First-principles data

r²SCAN gives KNaCd3O4 (Cm, no. 8) an electronic dielectric permittivity εel (r2SCAN meta-GGA) of 4.60.
r²SCAN predicts that NaLaGe (P-62m, no. 189) has a crystallographic density Dx of 4.87 g/cc, a cohesive energy (E_coh) of 3.55 eV atom⁻¹ and a density of states at the Fermi level of 0.04 per eV per atom.
r2SCAN+rVV10 predicts that La2AuI2 (R-3m, no. 166) has a crystallographic density Dx of 6.60 g/cc, an energy relative to competing phases of 45 meV per atom, a cohesive energy (E_coh) of 4.33 eV atom⁻¹ and a density of states at the Fermi level of 0.45 per eV per atom.
r²SCAN predicts that Rb2TlReO6 (Fm-3m, no. 225) has a heat of formation of -1.58 eV atom⁻¹.
r²SCAN gives Li2MgO2 (P-3m1, no. 164) an elastic shear modulus of 92.3 GPa and a Young's modulus E of 219 GPa.
r²SCAN predicts that Sr2LaOsO6 (P21, no. 4) has a total magnetic moment per atom of 0.00 μ_B/atom.
r2SCANh gives CaCdO2 (R-3m) a computed smallest direct gap of 3.84 eV, a crystallographic density Dx of 5.79 g/cc and an energy relative to competing phases of 1 meV per atom. Experiment gives Cd0.5Ca0.5O (alloy, Fm-3m) an optical gap of 2.83 eV.
GGA-PBE gives BaSiOSe2 (P212121, no. 19) an atomic volume of 26.9 Å^3/atom.